Computed values

the (11-20) rhombohedral NaYO<sub>2</sub> surface (R-3m, rhombohedral) (3.4 Å slab) was studied in MACE-MPA-0 (machine-learned potential), where its surface energy σ equals 1.15 J/m².
Within non-SCC DFTB+LJ (tight binding), a sheet of r-BN (R3m) (5 layers) is found to have a computed band gap E<sub>g</sub> of 3.94 eV. Experiment gives BN (R3m) an optical gap of 6.15 eV (film, 1 layer, 4 K, deep-UV reflectance contrast).
Within GGA-PBEsol, the (0001) rhombohedral ordered Si<sub>0.5</sub>Sn<sub>0.5</sub> surface (R-3m, rhombohedral) (slab thickness 6.9 Å, H-passivated) is found to have a computed band gap E<sub>g</sub> of 0.73 eV.
the (100) orthorhombic Si<sub>2</sub>CN<sub>4</sub> surface (Aea2, orthorhombic) (8.3 Å slab) was studied in PBE+D3, where its EA equals 3.09 eV.
A neutral P antisite on the As site (P<sub>As</sub>) (site 4 of 5) in monoclinic In<sub>6</sub>PAs<sub>5</sub> (Cm, monoclinic) (36-atom supercell) was studied in HSEsol, where its computed largest energy gap near the Fermi level equals 0.457 eV and its computed energy gap between occupied and unoccupied states equals 0.457 eV.
A neutral Zr antisite on the Fe site (Zr<sub>Fe</sub>) (9-fold site) in trigonal Zr<sub>3</sub>Fe<sub>4</sub>Sb<sub>2</sub> (P31m, trigonal) (27-atom supercell) was studied in GGA-PBEsol, where its average nearest-neighbor outward relaxation at the defect site equals 0.197 angstrom and its maximum atomic displacement in the host lattice equals 0.311 angstrom.
The (100) surface of La3Sn7 (Cmmm) (9.1 Å film) was studied in LDA, where its surface energy σ equals 0.93 J/m².
A neutral vacancy on the C sublattice (V<sub>C</sub>) (next to 2 Nb and 3 Ta) in hexagonal ordered Ta<sub>0.5</sub>Nb<sub>0.5</sub>C (P-6m2, hexagonal) (32-atom supercell) was studied in r²SCAN, where its average nearest-neighbor outward relaxation at the defect site equals -0.009 angstrom and its maximum atomic displacement in the host lattice equals 0.097 angstrom.
Within GGA-PBEsol, tetragonal ordered ZnSe<sub>0.5</sub>Te<sub>0.5</sub> (P-4m2, tetragonal) is found to have a mean atomic volume of 25.1 Å³ per atom.
The (110) surface of TaWMo2 (Fm-3m) (9.1 Å film) was studied in PW91, where its WF equals 4.78 eV.
Within GGA-PBEsol, a Na atom occupying a Cu lattice site (Na<sub>Cu</sub>) in tetragonal CuFe<sub>2</sub>O<sub>4</sub> (I4<sub>1</sub>/amd, tetragonal) (on 1 of 4 sublattice sites) is found to have a substitution energy E<sub>sub</sub> of -1.44 eV.
A neutral vacancy on the F sublattice (V<sub>F</sub>) (site 3 of 4) in monoclinic ordered Mg<sub>0.75</sub>Cd<sub>0.25</sub>F<sub>2</sub> (P2/m, monoclinic) (pure-element reservoirs, 24-atom supercell) was studied in SevenNet-0 (machine-learned potential), where its formation energy E<sub>f</sub> equals 3.98 eV.